Al6Cu2AgCo [P3m1, no. 156], uniaxial strain ε = +0.8% along [0001] | DFT (PBEsol) | density of states within about 0.2 eV of the Fermi level: 0.209 states/eV per atom | uniaxial stress, positive in tension: 1.900 GPa
Ga3Au [Pm-3n, no. 223] | DFT (PBE) (remark: doubtful) | density of states within about 0.2 eV of the Fermi level: 0.443 states/eV per atom
PdLi3 [I4/mmm, no. 139] | DFT (PBEsol) | density of states within about 0.2 eV of the Fermi level: 0.290 states/eV per atom | shear modulus (Hill average): 10.76 GPa | Young's modulus (Hill average): 29.56 GPa | elastic constant C11: 57.76 GPa | elastic constant C12: 21.24 GPa | elastic constant C13: 38.89 GPa
platinum (Pt) | DFT (PBE) | density of states within about 0.2 eV of the Fermi level: 1.899 states/eV per atom | mean Fermi velocity: 4.014 10⁵ m/s | shear modulus (Hill average): 53.99 GPa | Young's modulus (Hill average): 150.9 GPa | elastic constant C44: 63.82 GPa | transverse speed of sound in a polycrystal: 1.614 km/s; vs measured: shear modulus 64 GPa (approximate, depends on sample preparation), Young's modulus 168 GPa (293 K), C44 76.5 GPa (fcc), transverse speed of sound 1.67 km/s (298 K)
CNTSe (Cu2NiSnSe4) [I-4, no. 82], (110) biaxial strain, ε = +1.5% | DFT (PBEsol) | density of states within about 0.2 eV of the Fermi level: 0.705 states/eV per atom | energy relative to the unstrained cell: 2.495 meV/atom | mean in-plane stress, positive in tension: 1.277 GPa
MoTiHf2Si4 [Pmmm, no. 47], P = 6 GPa | DFT (PBE) (remark: doubtful) | density of states within about 0.2 eV of the Fermi level: 0.574 states/eV per atom
double perovskite OsCaBa2O6, (111) biaxial strain, ε = +0.75% | revPBE | density of states within about 0.2 eV of the Fermi level: 0.462 states/eV per atom | spin polarisation near the Fermi level: 88.52 % | largest spin moment on one atom: 0.837 μB | energy relative to the unstrained cell: 0.918 meV/atom | mean in-plane stress, positive in tension: 1.258 GPa
Zn3SSe2 [Immm, no. 71] | r2SCAN meta-GGA | density of states within about 0.2 eV of the Fermi level: 0.173 states/eV per atom
AlW3 [R-3m] | DFT (PBEsol) | density of states within about 0.2 eV of the Fermi level: 0.651 states/eV per atom | mean Fermi velocity: 4.660 10⁵ m/s
SnGe [Imm2], +1.2% uniaxial strain along [010] | r2SCAN meta-GGA | density of states within about 0.2 eV of the Fermi level: 0.058 states/eV per atom | energy relative to the unstrained cell: 1.015 meV/atom | uniaxial stress, positive in tension: 1.020 GPa
ordered PdSi0.5Ge0.5 [P21, no. 4], uniaxial strain ε = -2% along [010] | DFT (PBE) | density of states within about 0.2 eV of the Fermi level: 0.302 states/eV per atom | energy relative to the unstrained cell: 2.562 meV/atom | uniaxial stress, positive in tension: -2.701 GPa
ordered Hf0.75Ti0.25N [Cmmm, no. 65], biaxially strained by +2% in the (100) plane, cell otherwise fixed | r2SCAN meta-GGA | density of states within about 0.2 eV of the Fermi level: 0.367 states/eV per atom | energy relative to the unstrained cell: 17.15 meV/atom | mean in-plane stress, positive in tension: 12.24 GPa
Cd [Fm-3m] | PBEsol+SOC | density of states within about 0.2 eV of the Fermi level: 0.377 states/eV per atom
SnGeSi [C2/m, no. 12] | DFT (PBEsol) (remark: doubtful) | density of states within about 0.2 eV of the Fermi level: 0.032 states/eV per atom
Ag3AuCu2Sn2 [Amm2], at 15 GPa | DFT (PBEsol) | density of states within about 0.2 eV of the Fermi level: 0.250 states/eV per atom
B2 ruthenium aluminide | rev-vdW-DF2 | density of states within about 0.2 eV of the Fermi level: 0.801 states/eV per atom | mean Fermi velocity: 5.530 10⁵ m/s
SbS [P63/mmc, no. 194] | DFT-LDA | density of states within about 0.2 eV of the Fermi level: 0.416 states/eV per atom | mean Fermi velocity: 9.247 10⁵ m/s
SnPbSi [Cm], on the lattice of SnGeSi | DFT (PBE) (remark: doubtful) | density of states within about 0.2 eV of the Fermi level: 0.051 states/eV per atom
SnSi4C [P3m1, no. 156] | DFT (PBEsol) | density of states within about 0.2 eV of the Fermi level: 0.264 states/eV per atom
WNbSe3Te [P3m1, no. 156], (0001) biaxial strain, ε = +1% | rev-vdW-DF2 | density of states within about 0.2 eV of the Fermi level: 0.514 states/eV per atom | energy relative to the unstrained cell: 2.348 meV/atom | mean in-plane stress, positive in tension: 1.766 GPa
LiPdAl2 [Fm-3m] | DFT-LDA | density of states within about 0.2 eV of the Fermi level: 0.221 states/eV per atom | mean Fermi velocity: 10.75 10⁵ m/s
TaVSe5 [I4mm], at 4 GPa | DFT-LDA | density of states within about 0.2 eV of the Fermi level: 0.622 states/eV per atom
MnTe [P63/mmc], at 0.5 GPa | DFT (PBE) (remark: doubtful) | density of states within about 0.2 eV of the Fermi level: 0.341 states/eV per atom
PdPt3GeSi3 [Pm, no. 6], (001) biaxial strain, ε = +1.6% | RPBE | density of states within about 0.2 eV of the Fermi level: 0.251 states/eV per atom
PdPtSi2 [Pmn21, no. 31], uniaxial strain ε = -1% along [010] | DFT (PBE) | density of states within about 0.2 eV of the Fermi level: 0.244 states/eV per atom | energy relative to the unstrained cell: 0.963 meV/atom | uniaxial stress, positive in tension: -1.966 GPa
Nb4SiCN2 [C2/m, no. 12], (001) biaxial strain, ε = +4.5% | DFT (PBE) | density of states within about 0.2 eV of the Fermi level: 0.469 states/eV per atom | energy relative to the unstrained cell: 54.71 meV/atom | mean in-plane stress, positive in tension: 13.13 GPa
ordered Hf0.5Ti0.5Se2 [R-3m, no. 166], P = 6 GPa | DFT (PBEsol) | density of states within about 0.2 eV of the Fermi level: 0.530 states/eV per atom
NiCoFe2 [Fm-3m, no. 225], P = 3 GPa | DFT (PBEsol) | density of states within about 0.2 eV of the Fermi level: 1.450 states/eV per atom | mean Fermi velocity: 2.001 10⁵ m/s | spin polarisation near the Fermi level: -79.61 % | largest spin moment on one atom: 2.667 μB
B1 yttrium monoselenide | DFT (PBE) | density of states within about 0.2 eV of the Fermi level: 0.511 states/eV per atom | mean Fermi velocity: 8.322 10⁵ m/s
VReS3Se [P3m1], on the lattice of MoReS3Se | PBE+D3(BJ) | density of states within about 0.2 eV of the Fermi level: 0.674 states/eV per atom | spin polarisation near the Fermi level: -3.45 % | largest spin moment on one atom: 0.585 μB
Ti2Ga2SnGe [P4mm], -1% uniaxial strain along [110] | DFT (PBEsol) | density of states within about 0.2 eV of the Fermi level: 0.629 states/eV per atom | energy relative to the unstrained cell: 0.877 meV/atom | uniaxial stress, positive in tension: -1.720 GPa
TaZrGe2 [Pmm2, no. 25], under uniaxial strain of -2.4% in the [010] direction, other dimensions fixed | WC | density of states within about 0.2 eV of the Fermi level: 0.536 states/eV per atom